1. TaSe2 [P63/mmc]: optB88-vdW density of states within about 0.2 eV of the Fermi energy 0.823 states/eV per atom
2. ordered Mg0.8Cd0.2O [Immm]: PBE+D3 harmonic mean of the directional hole effective masses 1.868 m_0
3. Mg3ZnO4 [Pm-3m], Li substituting for Zn, 1 in 4: LAK (remark: doubtful: it includes the strain energy of another functional's geometry) ΔE_sub 0.03 eV
4. ordered Ga0.75Al0.25P0.5As0.5 [Cm], (010) surface, d_slab = 7.9 Å: HSE06@PBE ionization potential 5.65 eV
5. ilmenite-type magnesium metastannate, (11-20) surface, d_slab = 10.7 Å: r²SCAN+D3(BJ)-ATM calculated E_g^dir 1.978 eV
6. ordered Hf0.5Zr0.5 [P-6m2], (11-20) surface, d_slab = 9.7 Å: DFT-PBEsol (remark: doubtful: it includes the strain energy of another functional's geometry) E_surf 1.92 J/m²
7. HfSn4S10 [C2/m], sheet, 1 layer: DFT (LDA) (remark: doubtful: the k-mesh, or the interpolation on it, may be too coarse) CBM depth below vacuum 5.88 eV
8. Hg2STe [R3m], Cu substituting for Hg (next to 1 S and 3 Te), 1 in 14: DFT-PBEsol lattice constant a 4.325 Å, c-axis lattice parameter 21.50 Å, mean distance between the dopant and its 4 nearest neighbours 2.446 Å, relative change in volume per atom -2.979 %
9. Ga5AlP4As2 [P3m1], Pb substituting for Ga (site 3 of 5), 1 in 15: PET-MAD-S 1.6 (machine-learned potential) ΔE_sub 1.58 eV
10. zinc-blende Si0.5Ge0.5 [F-43m], (110) surface, 15.8-Å-thick slab passivated with hydrogen: DFT-r2SCAN (remark: doubtful: it includes the strain energy of another functional's geometry) E_surf with the bulk solid and H2 molecules as reference states 0.232 J/m²
11. GaAlN2 [Pmn21]: PBE+D3 (remark: doubtful: it includes the strain energy of another functional's geometry) enthalpy of formation -0.93 eV per atom
12. tungsten(IV) sulfide [P63/mmc], ultrathin sheet, 1L: DFT (LDA) CBM depth below vacuum 4.04 eV; vs observed: WS2 (R3m): electron affinity 3.62 eV (film, 1 layer, inverse photoemission with UPS)
13. gallium scandium nitride Ga2ScN3 [Cm]: MACE-MPA-0 (machine-learned potential) average volume per atom 12.5 Å³ per atom
14. PtLiAgH2 [C2/c]: PET-OMat-S (machine-learned potential) θ_D from the mean sound velocity 258.1 K
15. monoclinic ZrO2 [P21/c], (010) surface, 7.9 Å film: DFT-PBE ionization potential 3.73 eV
16. lutetium(III) fluoride [P-3m1], (10-10) surface, d_slab = 9.9 Å: HSE06@PBE calculated E_g^dir 9.543 eV
17. barium lanthanum zirconium oxide BaLa2ZrO6 [P21/c]: DFT-PBEsol minimum nearest-neighbour distance 2.080 Å
18. BiSb3TeSe5, ultrathin sheet: DFT-HSE06 CBM depth below vacuum 4.73 eV
19. barium tantalum tin oxide Ba2TaSnO6 [Fm-3m]: PW91 (remark: doubtful: it includes the strain energy of another functional's geometry) enthalpy of formation -2.56 eV per atom
20. tetragonal hafnium(IV) oxide, (100) surface, d_slab = 8.8 Å: revPBE CBM depth below vacuum 1.77 eV; vs observed: HfO2 (phase not stated): electron affinity 2.5 eV
21. lithium aluminium oxide [P41212], (001) surface, d_slab = 4.7 Å: HSE06@PBE calculated band gap 5.10 eV
22. zinc-blende indium monobismuthide, (110) surface, d_slab = 14.2 Å: PET-OMat-S (machine-learned potential) E_surf 0.24 J/m²
23. ordered GeS0.2Se0.4Te0.4 [R3m]: SevenNet-0 (machine-learned potential) elastic stiffness constant C11 67.99 GPa, elastic stiffness constant C12 25.86 GPa, elastic stiffness constant C13 19.01 GPa, elastic stiffness constant C33 28.83 GPa, elastic stiffness constant C44 1.81 GPa
24. scandium zinc aluminum oxide ScZnAlO4 [R3m], (11-20) surface, d_slab = 8.0 Å: DFT-PBE calculated band gap 3.24 eV